{"compound": "Sb2AsS2", "space_group": "C2/m", "system": "at 1 GPa", "method": "r2SCAN+D3(BJ)", "remark": "without LO-TO splitting", "highest optical phonon frequency at Γ [cm^-1]": 331}
{"compound": "BeAg2TiS4", "space_group": "I-42m", "method": "PBEsol", "hole effective mass (harmonic mean over directions) [m_0]": 1.777, "arithmetic mean of the Voigt and Reuss shear moduli [GPa]": 14.28, "polycrystalline Young's modulus (Hill) [GPa]": 40.33, "elastic stiffness c11 [GPa]": 94.00, "elastic stiffness c12 [GPa]": 70.85}
{"compound": "Mg2Hf4CN", "space_group": "P-3m1", "system": "on the lattice of Mg2Ti4CN", "method": "PBEsol", "basal-plane resistivity due to electron-phonon scattering at 300 K [μΩ·cm]": 24.11, "phonon-limited resistivity along the c axis at 300 K [μΩ·cm]": 45.46, "λ_e-ph": 0.340, "conduction-electron mean free path at 300 K [nm]": 4.954}
{"compound": "Hg3AsClI2", "space_group": "Pm", "method": "HSE06", "calculated E_g^dir [eV]": 1.082, "hole effective mass (harmonic mean over directions) [m_0]": 0.183}
{"compound": "TaIrSi", "space_group": "F-43m", "method": "PBEsol", "bulk modulus K [GPa]": 229}
{"compound": "HfSi2GeO8", "space_group": "Cmm2", "system": "at 4.5 GPa", "method": "r²SCAN", "average high-frequency dielectric constant": 3.851, "mean long-wavelength refractive index": 1.962}
{"compound": "SrAuAs", "space_group": "P-6m2", "method": "HSE06", "lowest zone-center optical phonon frequency (negative if imaginary) [cm^-1]": 65.87}
{"compound": "BaSrHf2O6", "space_group": "R3", "system": "at 5 GPa", "method": "DD-r2SCANH", "calculated band-gap energy [eV]": 7.37}
{"compound": "LiTaN2", "space_group": "I-42d", "method": "PET-MAD-S 1.6 (machine-learned potential)", "volume per atom [Å^3/atom]": 13.1}
{"compound": "Al2Se3", "space_group": "Imm2", "method": "PBEsol", "lowest zone-center optical phonon frequency (negative if imaginary) [cm^-1]": 50.54, "Tr(κ_L)/3 at 300 K [W/m·K]": 7.587, "orientation-averaged phonon thermal conductivity at 300 K for isotopically pure material [W/m·K]": 7.927}
{"compound": "K2CdSnS4", "space_group": "C2", "system": "+1.6% uniaxial strain along [010]", "method": "r²SCAN", "ε_s": 8.6}
{"compound": "CdPb2S3", "space_group": "Immm", "system": "+0.8% biaxial strain in the (001) plane", "method": "GW (G₀W₀@r2SCAN)", "calculated band-gap energy [eV]": 1.32}
{"compound": "IrPtGe4", "space_group": "P4/mmm", "method": "PBEsol", "electronic DOS in a window of about ±0.2 eV centered on the Fermi energy [states/eV per atom]": 0.242, "arithmetic mean of the Voigt and Reuss shear moduli [GPa]": 29.40, "polycrystalline Young's modulus (Hill) [GPa]": 82.71, "elastic stiffness c11 [GPa]": 196.4, "elastic stiffness c12 [GPa]": 118.6, "elastic stiffness c13 [GPa]": 130.4}
{"compound": "YIn2GaN4", "space_group": "P-42m", "method": "PET-OMat-S (machine-learned potential)", "ΔE_f [eV per atom]": -0.42}
{"compound": "RbSbO2", "space_group": "C2/c", "method": "PBEsol", "volume per atom [Å^3/atom]": 20.7}
{"compound": "Sc2Co", "space_group": "I4/mcm", "system": "on the lattice of Nb2Co", "method": "HSE06", "remark": "without LO-TO splitting", "highest optical phonon frequency at Γ [cm^-1]": 315}
{"compound": "BSi2As", "space_group": "I-42d", "system": "at 3 GPa", "method": "r2SCAN0", "calculated E_g^dir [eV]": 1.353}
{"compound": "LiKMoO4", "space_group": "I-4", "method": "DD-r2SCANH", "calculated E_g^dir [eV]": 8.801}
{"compound": "KSrRhH6", "space_group": "F-43m", "system": "+2% biaxial strain in the (110) plane", "method": "PBEsol", "volume per atom [Å^3/atom]": 12.8}
{"compound": "Sn3C3Pb2", "space_group": "R3m", "method": "HSE06", "electronic DOS in a window of about ±0.4 eV centered on the Fermi energy [states/eV per atom]": 0.250}
{"compound": "MgCd3Zn2Se6", "space_group": "P3m1", "method": "PBEsol", "Θ_D (elastic) [K]": 206.6}
{"compound": "Hg3Zn2Se5", "space_group": "Imm2", "method": "Stillinger-Weber (force field)", "bulk modulus K [GPa]": 57}
{"compound": "NaLiSnO3", "space_group": "C2", "method": "r²SCAN", "average nearest-neighbor distance around Na (CN = 5) [Å]": 2.280, "average nearest-neighbor distance around Li (CN = 5) [Å]": 2.285}
{"compound": "PbF2", "space_group": "Fm-3m", "method": "r²SCAN", "volume per atom [Å^3/atom]": 17.3, "experiment": "volume 18.02 Å³/atom (diffraction)"}
{"compound": "Li2AuAs", "space_group": "Cmcm", "method": "r²SCAN", "lowest zone-center optical phonon frequency (negative if imaginary) [cm^-1]": -29.01}
{"compound": "ZrScPd4Zn6", "space_group": "I4mm", "method": "N12", "volume per atom [Å^3/atom]": 15.4}
{"compound": "Al2N", "space_group": "R-3m", "method": "r2SCAN+D3(BJ)", "ΔE_f [eV per atom]": -0.68}
{"compound": "GeS2", "space_group": "I-42d", "system": "+1.2% biaxial strain in the (110) plane", "method": "rev-vdW-DF2", "remark": "doubtful: it relaxed to a cell whose proportions differ from the given one's by over 8%", "lowest zone-center optical phonon frequency (negative if imaginary) [cm^-1]": 92.37}
{"compound": "Ti6Ru2CoNiCu2", "space_group": "I4mm", "method": "SCAN", "remark": "doubtful: it includes the strain energy of another functional's geometry", "ΔE_f [eV per atom]": -0.47}
{"compound": "ZnPbP2", "space_group": "I-42d", "system": "+2% biaxial strain in the (001) plane", "method": "r²SCAN", "unit cell dimension a [Å]": 5.854, "cell length c [Å]": 11.37, "volumetric mass density [g/cm^3]": 5.704, "mean nearest-neighbour (NN) spacing [Å]": 2.457, "minimum first-shell coordination distance d_min of Pb [Å]": 2.635, "first-shell Pb bond distance (max.) [Å]": 2.635}
{"compound": "Rh2ZnAl", "space_group": "P4/mmm", "method": "HSE06", "lowest zone-center optical phonon frequency (negative if imaginary) [cm^-1]": 140.6}
{"compound": "BeCdGeS3O", "space_group": "P1", "system": "+2% biaxial strain in the (010) plane", "method": "r²SCAN", "volume per atom [Å^3/atom]": 19.2}